First-principles data

We ran DFT-PBE on ordered W0.5Mo0.5Co3 (space group P-6m2, No. 187) (+1% uniaxial strain along [0001]) and found that its atomic volume is 12 Å³ per atom. When ordered Mg0.5Zn0.5HfO3 (space group Pmc21, No. 26) is calculated with revPBE, the computed bandgap energy is 3.6 eV. We ran SevenNet-0+D3(BJ) (machine-learned potential) on 6H-carborundum (space group P63mc, No. 186) (started as P63mc (form 2)) and found that its atomic volume is 10 Å³ per atom. Experiment gives it a volume of 10.36 Å³/atom (6-layer polytype, diffraction). When AlLa2O6Sc (space group P4/mmm, No. 123) (at 4 GPa) is calculated with DFT-PBE, the volume change is -2.173 %. We ran DFT-PBEsol on ordered Mg0.5Zn0.5 (space group P63/mmc, No. 194) (-1% biaxial strain in the (0001) plane) and found that its near-Fermi-level density of states (DOS, window half-width ≈ 0.4 eV) is 0.320 states/eV per atom and its ⟨σ∥⟩ (tension positive) is -1.090 GPa. When Al2NP (space group R3m, No. 160) (+2.4% biaxial strain in the (0001) plane) is calculated with vdW-DF-cx (remark: without LO-TO splitting), the highest phonon wavenumber at q = 0 (without LO–TO splitting) is 630 cm-1. We ran DFT-r2SCAN on Ta2VC3 (space group Immm) (remark: doubtful: it includes the strain energy of another functional's geometry) and found that its formation enthalpy is -0.6 eV/atom. When AuKO8Re2 (space group I-4, No. 82) is calculated with revPBE, the electron band mass is 0.72 m0. When As2Cd2Sr (space group P-3m1, No. 164) (+2.4% biaxial strain in the (0001) plane) is calculated with GW (G₀W₀@PBE) (remark: doubtful: the step to a band edge, which was taken from another method's bands, may not hold here), the computed bandgap energy is 0.5 eV. We ran DFT-PBEsol on SrMnS3 (space group P63mc) and found that its net spin moment is 0.6 Bohr magnetons per atom. We ran DFT-r2SCAN on ReS4Ti (space group P-6m2, No. 187) and found that its net spin moment is 0.1 Bohr magnetons per atom. We ran DFT-PBEsol on C3HfNZr3 (space group R3m, No. 160) and found that its lattice constant a is 3.276 angstrom, its c-axis lattice parameter is 32.04 angstrom, its mass density is 8.403 g/cm³, its ⟨dNN⟩ is 2.288 angstrom, its minimum distance from N to its nearest neighbors is 2.312 angstrom and its distance from N to its farthest first-shell neighbor is 2.342 angstrom. We ran MACE-MPA-0 (machine-learned potential) on TaNb5N6 (space group Pmm2) (-2% uniaxial strain along [100]) and found that its E_strain is 7.192 meV atom⁻¹ and its σ_uniaxial (tensile > 0) is -10.63 GPa. When Al2CaHfO6 (space group Imm2, No. 44) (at 9 GPa) is calculated with HSE06@PBE, the computed bandgap energy is 6.1 eV. When HfTi3N4 (space group C2/m) (-1.2% biaxial strain in the (100) plane) is calculated with DFT-PBEsol, the near-Fermi-level density of states (DOS, window half-width ≈ 0.4 eV) is 0.386 states/eV per atom, the E_strain is 5.158 meV atom⁻¹ and the ⟨σ∥⟩ (tension positive) is -6.787 GPa. We ran DFT-PBE on ordered Ba0.5Sr0.5ZrO3 (space group Imm2, No. 44) (-1.2% uniaxial strain along [001]) and found that its lattice constant a is 5.953 angstrom, its lattice parameter b is 8.361 angstrom, its c-axis lattice parameter is 5.863 angstrom, its mass density is 5.729 g/cm³, its ⟨dNN⟩ is 2.209 angstrom and its minimum distance from Ba to its nearest neighbors is 2.670 angstrom.